Simulation summary

Measurements on unstrained NiFe (alloy, Fm-3m) find an ordered moment of 2.6 μB (for Fe, neutron diffuse scattering). According to DFT-LDA, L10 NiFe (P4/mmm) (+1.5% uniaxial strain along [001]) has a density of states within about 0.2 eV of the Fermi level of 0.703 states/eV per atom, a mean Fermi velocity of 4.117 10⁵ m/s, a spin polarisation near the Fermi level of -31.54 % and a largest spin moment on one atom of 2.545 μB.

According to DFT-LDA, Ge2InGaTe5 (P3m1) (+1.5% biaxial strain in the (0001) plane) (remark: doubtful) has a density of states within about 0.2 eV of the Fermi level of 0.329 states/eV per atom.

According to DFT (PBEsol), PtPdNi2Ge4 (Pm) (remark: doubtful: the average over energy may be far from the value at the Fermi level itself, and can even change the other way) has a density of states within about 0.2 eV of the Fermi level of 0.290 states/eV per atom.

According to DFT (PBE), PtCd2 (Fm-3m) has a density of states within about 0.2 eV of the Fermi level of 0.304 states/eV per atom, a mean Fermi velocity of 10.99 10⁵ m/s, a shear modulus (Hill average) of 17.07 GPa, a Young's modulus (Hill average) of 48.05 GPa, an elastic constant C11 of 110.7 GPa and an elastic constant C12 of 74.96 GPa.